| Formula | Symmetry | Case | Functional | Remark | Result | experiment |
|---|---|---|---|---|---|---|
| V₃Mo | No. 123 | - | SevenNet-l3i5 (machine-learned potential) | - | G_Hill 43.46 GPa; aggregate Young's modulus Y (VRH) 121.1 GPa; C11 235.9 GPa; C12 161.6 GPa; C13 157.0 GPa; C33 284.0 GPa | - |
| Ga | No. 166 | under 3 GPa | MS-PBEl | - | DOS near E_F (about ±0.4 eV) 0.251 states/eV per atom | - |
| Ca₃InO | No. 221 | - | DFT (PBEsol) | - | bulk modulus K 53 GPa | - |
| Zn₄Si | No. 229 | - | PET-MAD-S 1.6 (machine-learned potential) | - | formation enthalpy 0.39 eV/atom | - |
| MgLi2SiTe4 | I-42m | - | DFT (PBEsol) | - | C33 33.56 GPa; C44 10.56 GPa; ν_H 0.344; polycrystalline P-wave velocity 3.231 km/s; shear sound speed (polycrystalline) 1.574 km/s; Debye temperature Θ_D from the average sound velocity 170.2 K | - |
| Zr3CN2 | P-3m1 | on the lattice of Ti3CN2 | r2SCAN meta-GGA | - | nearest-neighbor distance averaged over all atoms 2.125 Å; mean Zr-site bond distance (CN = 6) 2.132 Å | - |
| ZrRuRhGa | F-43m | - | HSEsol | - | cell volume per atom 14.9 Å^3/atom | - |
| C₂BiO₃ | No. 12 | - | r2SCAN+D4 | - | directionally averaged hole effective mass (harmonic mean) 0.696 mₑ | - |
| InGeO₃ | No. 162 | - | HSE06 hybrid DFT | - | cell volume per atom 14.6 Å^3/atom | - |
| ZnO | No. 216 | +2.4% strain along the [001] axis, no transverse cell relaxation | PBEsol0 | without LO-TO splitting | highest optical phonon frequency at Γ 396 cm^-1 | ZnO (P63mc): highest zone-centre phonon = 552 cm⁻¹ (the silent B1 mode, at 10 K, by inelastic neutron scattering, on a single crystal) |
| ZrSe₂ | No. 166 | under 1 GPa | DFT (PBEsol) | doubtful: the gap is so narrow that the bands may be crossed or inverted | calculated bandgap 0.08 eV | ZrSe2 (P-3m1) at ambient pressure: band gap = 1.18 eV |
| CuScO₂ | No. 12 | - | DFT (PBEsol) | doubtful: it relaxed to a cell whose proportions differ from the given one's by over 8% | G_Hill 46.20 GPa; aggregate Young's modulus Y (VRH) 125.6 GPa; C11 217.1 GPa; C12 72.22 GPa; C13 108.8 GPa; C33 392.3 GPa | - |
| Ta3W | P4/mmm | - | rSCAN | - | calculated bandgap 0.00 eV | - |
| Ga₈SbP₇ | No. 216 | - | HSE06 hybrid DFT | - | calculated bandgap 1.59 eV | - |
| Mg₂PtZn | No. 123 | - | DFT (PBEsol) | - | DOS near E_F (about ±0.2 eV) 0.300 states/eV per atom; G_Hill 33.02 GPa; aggregate Young's modulus Y (VRH) 88.67 GPa; polarization-averaged intraband plasma energy 7.586 eV; bare in-plane plasma frequency ω_p,ab 7.695 eV; c-axis Drude plasma frequency 7.363 eV | - |
| CaMgIn₂ | No. 225 | - | HSE06 hybrid DFT | - | cell volume per atom 25.6 Å^3/atom | - |
| VRhZn | No. 129 | - | DFT (PBEsol) | - | cell volume per atom 13.2 Å^3/atom | - |
| Mn₃Pb | No. 194 | - | SevenNet-0 (machine-learned potential) | - | cell volume per atom 16.9 Å^3/atom | - |
| BaIrRhO₆ | No. 149 | -0.5% strain applied along the [0001] axis | HSE06 hybrid DFT | - | cell volume per atom 14.7 Å^3/atom | - |
| WNiGa | No. 189 | - | DFT (PBEsol) | - | cell volume per atom 13.2 Å^3/atom | - |
| GaAl₅N₆ | No. 156 | - | r2SCAN meta-GGA | - | minimum optical phonon frequency ω_min at the Γ point (imaginary modes negative) 101.9 cm^-1; average lattice thermal conductivity at 300 K 141.4 W/mK; κ_L perpendicular to c at 300 K 180.3 W/mK; κ_l,avg (300 K, no isotope scattering) 146.0 W/mK | - |
| ZnCd₃As₄P₄ | No. 1 | - | r2SCAN+rVV10 | - | directionally averaged hole effective mass (harmonic mean) 0.226 mₑ; enthalpy of mixing ΔH_mix from the I212121 end members CdAsP and ZnAsP 4.862 meV atom⁻¹ | - |
| TaMo4W | Amm2 | - | PET-OMat-S (machine-learned potential) | - | shear sound speed (polycrystalline) 2.910 km/s; Debye temperature Θ_D from the average sound velocity 382.9 K | - |
| RbK₂InCl₄ | No. 10 | - | mBJ | - | calculated smallest valence-to-conduction band gap at the same k-point 4.490 eV | - |
| Ba₂Zn₃CdO₆ | No. 5 | - | r2SCAN+D3(BJ)-ATM | doubtful | directionally averaged hole effective mass (harmonic mean) 1.037 mₑ | - |
| HfSSe | P21/m | - | optB86b-vdW | - | calculated bandgap 0.69 eV | - |
| EuSi₂ | No. 139 | - | r2SCAN meta-GGA | - | formation enthalpy -0.08 eV/atom | - |
| Cs₃SO₄F | No. 215 | - | mBJ | - | m_e* 0.99 mₑ | - |
| BaSrCuO₂Se | No. 139 | - | HSE06 hybrid DFT | - | formation enthalpy -1.83 eV/atom | - |
| BaLaZn₂Si₂ | No. 164 | - | r2SCAN meta-GGA | - | intrinsic resistivity at 300 K 89.9 micro-ohm cm | - |
| Mg₃Pd₂Ag₃ | No. 189 | - | SevenNet-0 (machine-learned potential) | - | cell volume per atom 17.9 Å^3/atom | - |
| SmYO2Br2 | Imma | - | r2SCAN+D3(BJ) | - | cell volume per atom 20.3 Å^3/atom | - |